DFT results

When Na5CoSeO2 [P4/mmm] is calculated with MS-PBEl, the cell volume per atom is 19.8 Å³ per atom.

We ran PET-OMat-S (machine-learned potential) on Co4Ni3Ga [I4/mmm] and found that its cell volume per atom is 11.2 Å³ per atom.

We ran PBEsol on CuO2Sr [Cmcm] (-1% uniaxial strain along [010]) (remark: doubtful) and found that its cell volume per atom is 13.1 Å³ per atom.

We ran r2SCAN on ordered In0.6Al0.2Ga0.2P0.4As0.6 [Pm] and found that its cell volume per atom is 25.1 Å³ per atom.

When Br3IMgNa2 [Immm] (at 1.5 GPa) is calculated with PBEsol, the cell volume per atom is 29.9 Å³ per atom.

We ran BEEF-vdW on CoGa4Ir3 [Im-3m] and found that its cell volume per atom is 14.0 Å³ per atom.

When AlMg4Pt3 [P4/mmm] is calculated with r2SCAN, the cell volume per atom is 16.1 Å³ per atom.

When orthorhombic FeSi2 is calculated with PBEsol, the cell volume per atom is 12.2 Å³ per atom. In the lab, it shows a volume of 12.54 Å³/atom (diffraction).

We ran PET-OMat-S (machine-learned potential) on GdMnSi [P4/nmm] and found that its cell volume per atom is 18.6 Å³ per atom.

We ran rev-vdW-DF2 on C3Si2 [R3m] and found that its cell volume per atom is 9.8 Å³ per atom.

When BGa2N3 [Imm2] (at 5 GPa) is calculated with GAM, the cell volume per atom is 9.5 Å³ per atom.

We ran PET-MAD-S 1.6 (machine-learned potential) on Hf3NbRh12 [Im-3m] (at 2 GPa) and found that its cell volume per atom is 14.7 Å³ per atom.

When CaF2-type NiSi2 is calculated with SevenNet-l3i5 (machine-learned potential), the cell volume per atom is 13.4 Å³ per atom. Measurements on NiSi2 (Fm-3m) find a volume of 13.17 Å³/atom (diffraction).

We ran PBEsol on Al6W5Ru [Immm] and found that its cell volume per atom is 15.0 Å³ per atom.

When NiSi4Ta2Ti [Pmm2] (at 3 GPa) is calculated with r2SCAN (remark: doubtful: it relaxed to a cell whose proportions differ from the given one's by over 8%), the cell volume per atom is 14.2 Å³ per atom.

When Ir3Mn [I4/mmm] (spins parallel) is calculated with LDA (remark: doubtful), the cell volume per atom is 13.1 Å³ per atom.

We ran PBEsol on Al5Cu6Ta [Cmmm] (+1.6% biaxial strain in the (001) plane) and found that its cell volume per atom is 13.4 Å³ per atom.

We ran MACE-MPA-0 (machine-learned potential) on KPtO6I [P312] and found that its cell volume per atom is 16.2 Å³ per atom.

When AlV2 [I4/mcm] is calculated with PBEsol, the cell volume per atom is 14.1 Å³ per atom.

We ran HSE06 on ordered Mg0.5Cd0.25Zn0.25S [P3m1] (-1.2% biaxial strain in the (0001) plane) and found that its cell volume per atom is 22.3 Å³ per atom.

We ran rev-vdW-DF2 on Be2Br3I [Cm] and found that its cell volume per atom is 28.5 Å³ per atom.

When Al4Cu3RhTa4 [Amm2] (at 10 GPa) is calculated with MACE-MPA-0 (machine-learned potential), the cell volume per atom is 14.2 Å³ per atom.

When MnNi4Pt2 [C2/m] is calculated with PET-OMat-S (machine-learned potential), the cell volume per atom is 12.3 Å³ per atom.

We ran PET-OMAD-S (machine-learned potential) on ordered Mg0.25Cd0.25Zn0.5S [I-42m] (+1.5% biaxial strain in the (001) plane) and found that its cell volume per atom is 21.5 Å³ per atom.